Simulation summary

Q: What does SOGGA give for orthorhombic copper germanium sulfide (space group Imm2)?
A: The cell volume per atom is 18 Å³ per atom.

Q: What does OFR2 give for orthorhombic Hg₃ZnS₂Te₂ (space group Amm2)?
A: The cell volume per atom is 28 Å³ per atom.

Task: estimate the r²SCAN result for rhombohedral PbB₂SnO₆ (space group R-3).
Answer: computed smallest direct gap 4.604 eV

Q: What does PBEsol give for tetragonal Tl₂MnCl₅Br (space group I4mm)?
A: The cell volume per atom is 25 Å³ per atom.

Task: estimate the r²SCAN result for tetragonal ordered Sc₀.₆In₀.₄N (space group I4/mmm).
Answer: θD from elastic constants 674.7 K

Task: estimate the r²SCAN result for Ba3Al2Zn (space group P4/mmm).
Answer: heat of formation -0.1 eV per atom

Task: estimate the HSE06 result for α-zirconium monosilicide (space group Pnma).
Answer: cell volume per atom 17 Å³ per atom
Experimentally, it has a volume of 17.41 Å³/atom (diffraction).

Q: What does PBE0+SOC give for tetragonal Au₂GaAlSe₄ (space group I-42m)?
A: The computed smallest direct gap is 0.985 eV.

Q: What does PBEsol give for orthorhombic In₃AlAs₂P₂ (space group Pmm2)?
A: The highest Γ-point phonon frequency of the simulation cell is 392.8 cm-1 and the energy relative to the composition-weighted average of In₃AlP₄ and In₃AlAs₄ in their Pmm2 forms is 4.690 meV/atom.

Q: What does r²SCAN give for orthorhombic SrO₃ (space group Aea2) (shear strain of +1.5% between the [100] and [010] directions) (remark: without LO-TO splitting)?
A: The highest optical phonon frequency at Γ is 918 cm-1.

Task: estimate the r²SCAN result for cubic ZrCo₄Sn (space group F-43m).
Answer: density of states within about 0.2 eV of the Fermi energy 0.921 states/eV per atom, spin polarization ratio near the Fermi energy -95.34 % and maximum site-projected spin moment 1.731 Bohr magnetons

Q: What does HSE06 give for cubic HfAuZnIn (space group F-43m)?
A: The density of states within about 0.2 eV of the Fermi energy is 0.212 states/eV per atom.

Task: estimate the SCAN+rVV10 result for cubic Ti₆PtPd (space group Pm-3).
Answer: density of states within about 0.2 eV of the Fermi energy 1.198 states/eV per atom

Q: What does PBEsol give for triclinic Mg₂Ag₂Ga₂Se₃S₃ (space group P1)?
A: The cell volume per atom is 23 Å³ per atom.

Q: What does HSE06 give for orthorhombic Pb₂CdS₃ (space group Immm)?
A: The computed energy gap is 1.2 eV.

Task: estimate the PBEsol result for orthorhombic Ti₃NbRu₄ (space group Pmmm).
Answer: compression modulus 240 GPa

Q: What does PBEsol give for cubic NbPt₂ (space group Fd-3m)?
A: The cell volume per atom is 16 Å³ per atom.
Measurements on NbPt2 (Immm) find a volume of 15.60 Å³/atom (diffraction).

Q: What does SevenNet-l3i5 (machine-learned potential) give for tetragonal Zr₄NiPd (space group P4/mmm) (remark: without LO-TO splitting)?
A: The highest optical phonon frequency at Γ is 190 cm-1.

Q: What does PBEsol give for CrB-type tantalum monoboride (ε_biax = +0.8% in the (001) plane) (remark: without LO-TO splitting)?
A: The highest optical phonon frequency at Γ is 628 cm-1.

Q: What does r²SCAN+D3(BJ)-ATM give for cubic CuGaC₄P₄ (space group P-43m)?
A: The computed energy gap is 3.2 eV.

Q: What does LDA give for trigonal ordered Sn₀.₂₅Ge₀.₇₅ (space group P3m1)?
A: The cell volume per atom is 25 Å³ per atom.

Task: estimate the r²SCAN result for triclinic CuAuCdGeS₃Te (space group P1) (under 1 GPa pressure).
Answer: computed smallest direct gap 0.812 eV

Q: What does MACE-MPA-0 (machine-learned potential) give for orthorhombic Pd₃S (space group Cmcm)?
A: The heat of formation is -0.2 eV per atom.

Q: What does LDA give for beta-copper(I) tetraiodomercurate(II)?
A: The computed energy gap is 0.5 eV.
In experiments on Cu2HgI4 (I-42m), the band gap is 1.96 eV (film, optical measurement).